{"formula": "Hf5TaVC3", "sg": "P3m1", "case": "at 1.5 GPa", "xc": "GGA-PBEsol", "net magnetic moment μ [μB per atom]": 0.10}
{"formula": "Ca2VO4", "sg": "Pbam", "case": "spins alternating (010) planes", "xc": "r2SCAN+SOC", "net magnetic moment μ [μB per atom]": 0.00}
{"formula": "NbCo4Pt", "sg": "F-43m", "case": "(001) biaxial strain, ε = +1.5%", "xc": "HSE", "net magnetic moment μ [μB per atom]": 1.15}
{"formula": "O", "sg": "P42/mnm", "case": "at 4 GPa", "xc": "HSE06+D3", "net magnetic moment μ [μB per atom]": 1.00}
{"formula": "V2Re2S3Te5", "sg": "P3m1", "case": "lattice parameters set to Mo2Re2S3Te5 values", "xc": "HSE", "remark": "doubtful", "net magnetic moment μ [μB per atom]": 0.29}
{"formula": "FePbGe", "sg": "Ima2", "xc": "r²SCAN", "net magnetic moment μ [μB per atom]": 0.70}
{"formula": "Ru2Ge", "sg": "P63/mmc", "xc": "BEEF-vdW", "net magnetic moment μ [μB per atom]": 0.32}
{"formula": "Co3Ir4", "sg": "I4/mmm", "xc": "SOGGA", "net magnetic moment μ [μB per atom]": 0.63}
{"formula": "CaMn2O5", "sg": "Pmmn", "xc": "HSE", "remark": "not the ground state", "net magnetic moment μ [μB per atom]": 0.75}
{"formula": "Ti4CrC2N3", "sg": "I4mm", "xc": "HSEsol", "remark": "not the ground state", "net magnetic moment μ [μB per atom]": 0.26}
{"formula": "ReRh5Ni2", "sg": "I4/mmm", "xc": "GGA-PBEsol", "net magnetic moment μ [μB per atom]": 0.10}
{"formula": "TiMnRh2", "sg": "P4/mmm", "case": "lattice parameters set to TiMnCo2 values", "xc": "r²SCAN", "net magnetic moment μ [μB per atom]": 1.18}
{"formula": "TmZnIn", "sg": "P63/mmc", "xc": "r²SCAN", "net magnetic moment μ [μB per atom]": 0.49}
{"formula": "Ti3Au2In", "sg": "P4/mmm", "case": "at 16 GPa", "xc": "r²SCAN", "remark": "doubtful", "net magnetic moment μ [μB per atom]": 0.44}
{"formula": "Rh2CoSb", "sg": "I4/mmm", "xc": "WC", "net magnetic moment μ [μB per atom]": 0.51, "measured": "saturation moment per atom 0.65 μB (tetragonal D0_22 Heusler, single crystal, 2 K, magnetometry)"}
{"formula": "MgMnIn4Se8", "sg": "R3m", "xc": "GGA-PBEsol", "remark": "not the ground state", "net magnetic moment μ [μB per atom]": 0.35}
{"formula": "CoPtAgCu", "sg": "Pmm2", "case": "lattice parameters set to CoNiAgCu values", "xc": "HSE12s", "net magnetic moment μ [μB per atom]": 0.70}
{"formula": "Ti3Co13", "sg": "P-6m2", "xc": "r²SCAN", "remark": "doubtful", "net magnetic moment μ [μB per atom]": 1.01}
{"formula": "VTi2Si2C5", "sg": "P3m1", "xc": "r²SCAN", "net magnetic moment μ [μB per atom]": 0.09}
{"formula": "Fe3Ge", "sg": "Pm-3m", "case": "(001) biaxial strain, ε = +1%", "xc": "GGA-PBEsol", "net magnetic moment μ [μB per atom]": 1.56, "measured": "unstrained Fe3Ge (cubic L1_2 (ε1), Pm-3m): saturation moment per atom 1.65 μB (0 K)"}
{"formula": "MoMnCu6", "sg": "P-6m2", "case": "lattice parameters set to MoMnCo6 values", "xc": "GGA-PBEsol", "net magnetic moment μ [μB per atom]": 0.45}
{"formula": "VCo4Ga3", "sg": "Cmcm", "case": "at 5 GPa", "xc": "r²SCAN", "net magnetic moment μ [μB per atom]": 0.26}
{"formula": "InMn2Rh3", "sg": "P4/mmm", "xc": "r²SCAN", "net magnetic moment μ [μB per atom]": 1.49}
{"formula": "Mo2Ir3Co3", "sg": "Pm", "xc": "GGA-PBEsol", "net magnetic moment μ [μB per atom]": 0.13}
{"formula": "RhCo3P", "sg": "Pm-3m", "xc": "SCAN+rVV10", "net magnetic moment μ [μB per atom]": 1.15}
{"formula": "ReCl6", "sg": "P-31m", "xc": "rev-vdW-DF2", "net magnetic moment μ [μB per atom]": 0.14}
{"formula": "UIrGe2", "sg": "Immm", "xc": "LDA", "net magnetic moment μ [μB per atom]": 0.42}
{"formula": "K2MnI6", "sg": "Fm-3m", "xc": "vdW-DF2", "net magnetic moment μ [μB per atom]": 0.35}
{"formula": "K2BiRuO6", "sg": "Fm-3m", "xc": "r²SCAN", "net magnetic moment μ [μB per atom]": 0.11}
{"formula": "MnCuS2", "sg": "R-3m", "xc": "r²SCAN", "remark": "doubtful: it relaxed to a cell whose proportions differ from the given one's by over 8%", "net magnetic moment μ [μB per atom]": 1.00}
{"formula": "Sr2LaRuO6", "sg": "P-1", "case": "lattice parameters set to Ba2LaRuO6 values", "xc": "vdW-DF-cx", "net magnetic moment μ [μB per atom]": 0.30}
{"formula": "Zr3CrAl2C2", "sg": "P3m1", "xc": "BEEF-vdW", "net magnetic moment μ [μB per atom]": 0.18}